Calculated properties

orthorhombic CN2Nb2V (#38) (at the lattice parameters of TaNb2CN2) was studied in HSE06, where its calculated band gap equals 0.00 eV.
trigonal ordered Sn0.25Ge0.625Si0.125 (#156) was studied in HISS, where its calculated band gap equals 0.00 eV.
In the lab, unstrained CaCuO2 (P4/mmm) shows a band gap of 1.5 eV. Within HSE06, CaCuO2 (P4/mmm) (+0.8% biaxial strain in the (110) plane) is found to have a calculated band gap of 0.00 eV.
Within vdW-DF2, hexagonal GaPdSc (#187) is found to have a calculated band gap of 0.00 eV.
Within LDA, triclinic CuPd2Zn (#2) is found to have a calculated band gap of 0.00 eV.
Within B3PW91, tetragonal BrClI4Rb2Zr (#107) is found to have a calculated band gap of 3.18 eV.
Measurements on MgSe (zinc blende, F-43m) find a band gap of 4.05 eV (300 K). Within evGW0@r²SCAN, tetragonal MgSe (magnesium selenide) (#136) is found to have a calculated band gap of 4.51 eV.
orthorhombic Pt2RhZn (#65) (-1.5% biaxial strain parallel to (001)) was studied in HSEsol, where its calculated band gap equals 0.00 eV.
Within GLLB-SC, trigonal CdMg2O3 (#164) (+0.8% biaxial strain parallel to (10-10)) is found to have a calculated band gap of 3.97 eV.
Within optB88-vdW, tetragonal Al4As2PSb (#115) (at the lattice parameters of Ga4PAs2Sb) is found to have a calculated band gap of 1.14 eV.
Experiment gives SrTe (Fm-3m) at ambient pressure a smallest direct gap of 3.6 eV (optical spectroscopy). Within DD-r²SCANH, hexagonal SrTe (strontium telluride) (#194) (at 6 gigapascals) is found to have a calculated band gap of 2.81 eV.
In experiments on unstrained Li3Sb (β, Fm-3m), the band gap is 1.25 eV. Within HSE06, cubic Li3Sb (lithium antimonide) (#225) (shear strain of +2.4% between the [110] and [001] directions) is found to have a calculated band gap of 1.13 eV.
Within HSE06, trigonal AlGaN3Sc (#156) is found to have a calculated band gap of 2.53 eV.
Within HSEsol, orthorhombic CdSc2Sn2Zn (#38) is found to have a calculated band gap of 0.00 eV.
tetragonal Cd2Pd3 (#139) was studied in LDA, where its calculated band gap equals 0.00 eV.
When MgTe (F-43m) is measured, the band gap is 3.6 eV. Within DSH, MgTe (F-43m) is found to have a calculated band gap of 3.71 eV.
cubic Hf3InN (#221) was studied in GGA-PBEsol, where its calculated band gap equals 0.00 eV.
tetragonal MnNi4 (#87) was studied in HSE06 (remark: doubtful: it relaxed to a cell whose proportions differ from the given one's by over 8%), where its calculated band gap equals 0.00 eV.
Within HISS, tetragonal AuBaSn3 (#107) is found to have a calculated band gap of 0.00 eV.
Within HISS+SOC, cubic AuCuSi (#216) is found to have a calculated band gap of 0.00 eV.
Experimentally, unstrained Al2O3 (θ, C2/m) has a band gap of 7.4 eV. Within CAM-B3LYP, theta-Al2O3 (C2/m) (+1% biaxial strain in the (001) plane) is found to have a calculated band gap of 9.88 eV.
Within HSE06, AuI (F-43m) is found to have a calculated band gap of 0.67 eV.
rhombohedral BiMg2O6Y (#146) was studied in PBEsol+U, where its calculated band gap equals 1.78 eV.
rhombohedral Ag3AuSeTe (#146) (-1.6% biaxial strain parallel to (0001)) was studied in HSE06, where its calculated band gap equals 0.89 eV.
Within HSE06, monoclinic HfIn4O8 (#12) is found to have a calculated band gap of 3.25 eV.
In the lab, ZnAs (Pbca) at ambient pressure shows a band gap of 0.9 eV (diffuse reflectance). orthorhombic zinc monoarsenide (at 16 gigapascals) was studied in revM11, where its calculated band gap equals 5.08 eV.
Mg2SeTe (R3m) was studied in GW (G0W0@HSE06), where its calculated band gap equals 3.46 eV.
Within M08-HX, tetragonal B2GaN2P (#119) is found to have a calculated band gap of 4.49 eV.
trigonal As4Ca3Cu2Mg2 (#164) was studied in HSE06, where its calculated band gap equals 0.94 eV.
Within HSE06, Ag2HgGeTeSSe2 (P1) is found to have a calculated band gap of 0.78 eV.
tetragonal Hf2N3Nb2 (#139) was studied in HSE06, where its calculated band gap equals 0.00 eV.
Within evGW@r²SCAN, Mg2Cd2Se3Te (Pm) is found to have a calculated band gap of 2.58 eV.